[GGA-PBE] PdAu2In3 [Cmmm], -1% biaxial strain in the (100) plane (remark: doubtful): average DOS within approximately ±0.4 eV of the Fermi level = 0.374 states/eV per atom
[WC] Y₃TiO₆ [P6̄2m, No. 189]: theoretical E_gap = 0.00 eV
[GGA-PBE] Dy₄RhNi₆Sn₆ [Im3̄m, No. 229]: ΔE_f = -0.54 eV atom⁻¹
[GGA-PBEsol] Sb2Te3, sheet: E_vac − E_VBM = 4.94 eV
[GGA-PBE] aluminum tantalate (AlTaO₄) [C2/m, No. 12], +4.5% uniaxial strain along [010], other dimensions held: strain energy = 22.82 meV/atom, axial stress under uniaxial loading (tensile positive) = 13.08 GPa
[MACE-MPA-0 (machine-learned potential)] Zr2Zn [I4/mmm]: ΔE_f = -0.20 eV atom⁻¹
[r²SCAN] SnGeBi₄Te₈, two-dimensional structure, +1.2% biaxial strain in its plane (remark: doubtful): directionally averaged hole effective mass (harmonic mean) = 0.658 mₑ
[GFN1-xTB (tight binding)] fluorite-type nickel disilicide, at 8 GPa: average volume per atom = 14.0 Å³/atom [measured: NiSi2 (Fm-3m) at ambient pressure: volume 13.17 Å³/atom (diffraction)]